When GeSi<sub>2</sub>Zr [Cmcm] is calculated with r2SCAN, the volume is 18 Å^3/atom.
When AcOsSi [P4/nmm] is calculated with r2SCAN, the magnetization M is 0.0 μB per atom.
We ran our DFT code (r2SCAN) on SnS, doped with 10^20.22 cm⁻³ Na, grown at 370 °C with anion share 1 (remark: in holes, at the solubility limit) and found that its log10 of the maximum achievable doping in cm⁻³ is 20.25.
When hydrogen in an interstitial position (H<sub>i</sub>) in B<sub>6</sub>Hf<sub>2</sub>Zr [P6/mmm] is calculated with r2SCAN, the E<sub>b</sub> of one added H atom is -1.75 eV, the volume occupied by a single inserted H atom is 2.2 Å3 and the change in total cell magnetisation on addition of one hydrogen atom is 0.00 μ_B.
When magnesium-doped BP containing 40 mol% BAs, with a dopant concentration of 10^17.65 cm⁻³, after growth in 10^−3 bar of hydrogen at 900 °C and anion share 0 followed by annealing at 575 °C is calculated with VASP (PBEsol with hybrid band edges), the log₁₀ of the valence-band hole concentration in cm⁻³ is 16.86 and the chemical potential excess over saturation is 3.08 eV.
When the (221) surface of MgHg [Pm-3m] is calculated with PBE, the γ<sub>surf</sub> is 0.6 J/m2.
When Pt(111) with a subsurface Cu monolayer is calculated with VASP (RPBE), the lowest energy of exchange with the subsurface layer is 0.43 eV, the ORR overpotential is 0.759 V, the η(HER) is 0.15 V and the dissolution potential U<sub>diss</sub> is 1.34 V.
We ran HSE06 on CdI2-type O<sub>2</sub>Pt and found that its theoretical minimum direct band gap is 3.51 eV.
We ran r2SCAN on Br<sub>4</sub>Cs<sub>2</sub>Pd [P4/mmm] and found that its r2SCAN electronic dielectric constant is 2.87.
We ran RPBE on an Ac<sub>2</sub>Cu<sub>2</sub>In(201) slab [P4/mbm] and found that its RPBE energy of CH<sub>4</sub> fragments coadsorbed on neighboring sites is 0.32 eV.
We ran our DFT code (PBEsol) on Si: silicon with 2 B added and 1 Si removed, structure c02dc7 and found that its relative energy (starting structure = 0) is -0.44 eV.
We ran r2SCAN on CrFeP<sub>2</sub> [Pmn2<sub>1</sub>] and found that its theoretical E<sub>gap</sub> is 0.0 eV.
When Ac<sub>2</sub>BiI<sub>2</sub> [R-3m] is calculated with rev-vdW-DF2, the magnetization M is 0.0 μB per atom.
We ran r2SCAN on Ca3PbS4 [Pmmm] and found that its magnetization M is 0.0 μB per atom.
When a Ba<sub>3</sub>NPo(110) slab [Pm-3m] is calculated with r2SCAN+rVV10, the γ<sub>surf</sub> is 0.3 J/m2.
We ran r2SCAN on a KNb<sub>2</sub>Se<sub>4</sub>(0001) slab [P-3m1] and found that its γ<sub>surf</sub> is 0.1 J/m2.
We ran VASP (PBEsol) on GaAs with 25% AlAs, doped with 10^18.35 cm⁻³ Be, grown at 400 °C with anion share 1 and 10^−1 bar of hydrogen, annealed at 400 °C and found that its log₁₀ of the valence-band hole concentration in cm⁻³ is 18.26 and its chemical potential excess over saturation is -0.343 eV.
We ran PBE on Ga<sub>2</sub>MgSc<sub>2</sub> [P4/mbm] and found that its magnetization M is 0.0 μB per atom.
We ran r2SCAN on PuCoGa [C2/m] and found that its largest local moment is 4.50 μ_B, its saturation magnetisation μ_0M_s is 0.94 T, its modulus of the electron spin polarization P(E<sub>F</sub>) is 73 % and its FM stabilisation energy against the most favourable competing order is 8 meV per magnetic atom.
We ran r2SCAN+rVV10 on GePtSn<sub>2</sub>Th<sub>2</sub> [Imm2] (non-spin-polarized) and found that its ρ<sub>calc</sub> is 10.72 g cm⁻³, its cohesive energy of the solid is 5.73 eV atom⁻¹ and its density of states at the Fermi level is 0.194 per eV per atom.
We ran r2SCAN on FNa [P6<sub>3</sub>/mmc] and found that its heat of formation is -2.9 eV atom⁻¹. Experiment gives FNa (Fm-3m) a formation enthalpy of -569 kJ/mol (298 K).
We ran r2SCAN+rVV10 on Cd<sub>2</sub>Cs<sub>2</sub>O<sub>3</sub> [C2/m] and found that its theoretical E<sub>gap</sub> is 1.4 eV.
We ran r2SCAN on GaNi<sub>3</sub>Sb [P-6m2] and found that its ρ<sub>calc</sub> is 8.81 g cm⁻³, its decomposition energy (negative if stable) is -11 meV per atom, its cohesive energy of the solid is 4.18 eV atom⁻¹ and its density of states at the Fermi level is 0.46 per eV per atom. Measurements on GaNi3Sb (ε, hexagonal, P63/mmc) find a density of 8.56 g/cm³ (calculated from lattice parameters, X-ray density).
When Ac<sub>2</sub>B<sub>4</sub>Rh<sub>5</sub> [Fmmm] is calculated with r2SCAN, the heat of formation is -0.7 eV atom⁻¹.
We ran r2SCAN on Ir<sub>2</sub>NaP<sub>2</sub> [I4/mmm] and found that its theoretical E<sub>gap</sub> is 0.0 eV.
When NTi<sub>2</sub>Zn MAX phase is calculated with r2SCAN, the ρ<sub>calc</sub> is 5.59 g cm⁻³, the decomposition energy (negative if stable) is 39 meV per atom, the cohesive energy of the solid is 5.05 eV atom⁻¹ and the density of states at the Fermi level is 0.47 per eV per atom.
We ran r2SCAN+rVV10 on a HLiO(01-13) slab [P-3m1] and found that its γ<sub>surf</sub> is 0.3 J/m2.
We ran BEEF-vdW on FeSiTi [Ima2] and found that its volume is 13 Å^3/atom. As measured, it has a volume of 13.23 Å³/atom (diffraction).
We ran VASP (PBE) on AlP on Si at +1% strain, cation first (remark: positive if it keeps its carrier in the second material) and found that its VBO is 1.30 eV and its offset between the conduction band minima is -0.166 eV.
When SiGe:Ga (25% Ge, N_Ga = 10^20.44 cm⁻³, T<sub>growth</sub> = 900 °C) is calculated with our DFT code (r2SCAN), the log₁₀ of the valence-band hole concentration in cm⁻³ is 20.44, the log10 dopant solubility [cm^-3] is 20.44 and the chemical potential excess over saturation is 0.00227 eV.
We ran r2SCAN+rVV10 on CuO<sub>4</sub>Re [I-4] and found that its ρ<sub>calc</sub> is 5.75 g cm⁻³ and its cohesive energy of the solid is 5.30 eV atom⁻¹. Experiment gives CuO4Re (phase not stated) a density of 5.7 g/cm³.
We ran r2SCAN on BaN<sub>6</sub> [P2<sub>1</sub>/m] and found that its heat of formation is -0.2 eV atom⁻¹. Experiment gives BaN6 (P21/m) a formation enthalpy of -22.3 kJ/mol (monoclinic, 298 K).